When magnesite (MgCO3) in R-3c is calculated with PET-MAD (a learned potential that was trained on r2SCAN), at its own relaxed structure and not DFT's, the volume is 9.3 Å³ per atom. When it is measured, the volume is 9.31 Å³/atom (diffraction).